DFT (PBE) run on ordered Mg0.5Zn0.5O (space group P3m1, no. 156) finished: volume = 12.3 A^3/atom
CHGNet 0.3.0 (machine-learned potential) run on L12 PtFe3 (space group Pm-3m, no. 221) finished: volume = 13.0 A^3/atom; vs expt.: volume = 14.49 Å³/atom (diffraction)
r2SCAN meta-GGA run on PtAg3 (space group Pm-3m, no. 221) finished: volume = 16.6 A^3/atom
PBE+D3(BJ) run on MoReSn2S8 (space group P3m1, no. 156), -1% biaxial strain in the (0001) plane finished: volume = 19.3 A^3/atom
DFT (PBEsol) run on Ba2MnCrO6 (space group P4/mmm, no. 123) (remark: not the ground state) finished: volume = 11.7 A^3/atom
DFT (PBEsol) run on ordered Cd0.5Zn0.5S (space group P3m1, no. 156), +2% biaxial strain in the (10-10) plane finished: volume = 22.4 A^3/atom
MACE-MPA-0 (machine-learned potential) run on Pb3ZrTi2O9 (space group P4/mmm, no. 123) finished: volume = 13.4 A^3/atom
DFT (PBEsol) run on Mg14SnSb (space group Amm2), -2.4% biaxial strain in the (001) plane finished: volume = 22.0 A^3/atom